Calculated properties

In the lab, GaSe (P63/mmc) shows a volume of 24.24 Å³/atom (diffraction). At the PBEsol level, gallium selenide in F-43m shows a volume of 27.9 Å³/atom.
At the LDA level, HfFe₅ in F-43m (-2% equibiaxial strain in (001)) shows a volume of 11.7 Å³/atom.
Measurements on unstrained Ti3Cu4 (I4/mmm) find a volume of 13.86 Å³/atom (diffraction). At the EAM (force field) level, Ti₃Cu₄ in I4/mmm (-1.5% [110] uniaxial strain) (remark: doubtful: it relaxed to a cell whose proportions differ from the given one's by over 8%) shows a volume of 14.4 Å³/atom.
When C12H7NO3 (P-1) is measured, the volume is 10.20 Å³/atom (293 K, diffraction). According to r2SCAN+D3(BJ), C₁₂H₇NO₃ in P-1 has a volume of 9.7 Å³/atom.
At the r²SCAN level, NaAu₃TiTe₄ in P-43m shows a volume of 30.2 Å³/atom.
According to r²SCAN, CuZnO2 in P3m1 (-1% uniaxial strain along [1-100]) has a volume of 11.6 Å³/atom.
At the PBEsol level, ZnV₂Se₄ in C2/m (+1.5% equibiaxial strain in (001)) shows a volume of 18.1 Å³/atom.
At the MACE-MPA-0 (machine-learned potential) level, YbNiAs in P-62m (at 6 gigapascals) shows a volume of 16.4 Å³/atom.
At the PET-OMat-S (machine-learned potential) level, MnFe₂SiGe in Pm shows a volume of 12.8 Å³/atom.
According to PBEsol, BaMg₂La in Fm-3m has a volume of 33.9 Å³/atom.
According to GFN1-xTB (tight binding), Ga4P2AsSb in P3m1 (+1.5% biaxial strain in the (0001) plane) has a volume of 24.9 Å³/atom.
According to r²SCAN, Ca₂WInO₆ in Fm-3m (at 8 gigapascals) has a volume of 12.6 Å³/atom.
According to PBEsol, Mn2Co3Sn in Cmmm has a volume of 12.3 Å³/atom.
According to AM05, ZrNiPdSi₂ in I-4m2 has a volume of 14.5 Å³/atom.
At the PBEsol level, YBiIn2O6 in P-6m2 shows a volume of 14.6 Å³/atom.
At the PET-OMat-S (machine-learned potential) level, Pb4Sn3Te7 in R3m (-3.6% biaxial strain in the (0001) plane) shows a volume of 33.4 Å³/atom.
According to r2SCAN+rVV10, Cr4AgZnS8 in F-43m has a volume of 18.0 Å³/atom.
At the r²SCAN level, L11 PtCu (-1.5% [11-20] uniaxial strain) shows a volume of 13.6 Å³/atom.
According to r2SCAN+D3(BJ)-ATM, ordered Hf₀.₅Ti₂.₅C₂ in P3m1 has a volume of 12.6 Å³/atom.
According to MACE-MPA-0 (machine-learned potential), CoNi₂Sn₈ in P-1 has a volume of 22.1 Å³/atom.
Experiment gives unstrained In3S4 (Fd-3m) a volume of 22.02 Å³/atom (diffraction). According to PET-MAD-S 1.6 (machine-learned potential), In₃S₄ in Fd-3m (+0.5% [001] uniaxial strain) has a volume of 24.1 Å³/atom.
At the PBEsol level, Nb₂WVSe₈ in Cmmm shows a volume of 21.5 Å³/atom.
At the r²SCAN level, YCuSTe in R-3m shows a volume of 23.7 Å³/atom.
At the r²SCAN level, Sn₈S₅SeTe₂ in P2/m shows a volume of 26.7 Å³/atom.